Computed values

cubic Tb₂MgS₄ (space group Fd3̄m, no. 227) by r2SCAN meta-GGA → volume 24.9 A^3/atom
monoclinic Nd₃NiTe (space group P2₁/m, no. 11) by r2SCAN meta-GGA → volume 28.8 A^3/atom
NaCuO2 (space group C2/m) by r²SCAN+U → volume 11.3 A^3/atom; vs experiment: volume 11.44 Å³/atom (diffraction)
cubic ScCoGa₃ (space group Pm3̄m, no. 221) by r2SCAN meta-GGA → volume 15.0 A^3/atom
In2Te2S (space group Cc) by r²SCAN+rVV10 → volume 33.0 A^3/atom
rhombohedral Mg₂NCl (space group R3̄m, no. 166) by r2SCAN meta-GGA → volume 13.9 A^3/atom
monoclinic AgCr₃O₈ (space group C2/m, no. 12) by r²SCAN+U+rVV10 → volume 12.9 A^3/atom
Heusler Rh₂MnSn by r2SCAN meta-GGA → volume 15.3 A^3/atom; vs experiment: volume 15.27 Å³/atom (diffraction)